DFT results

When TaSi2 (P6422) is measured, the volume is 14.47 Å³/atom (diffraction). Calculations on TaSi₂ [#139] (non-spin-polarized) with r2SCAN+rVV10 yield an atomic volume of 14.4 A^3/atom.
Calculations on HfTa2C3 [Immm] with r²SCAN yield an atomic volume of 11.5 A^3/atom.
Calculations on RbNaTiO₃ [#63] with r²SCAN yield an atomic volume of 14.9 A^3/atom.
With r2SCAN+rVV10, we obtain for CsRh₂Sb₂ [#139] an atomic volume of 27.3 A^3/atom.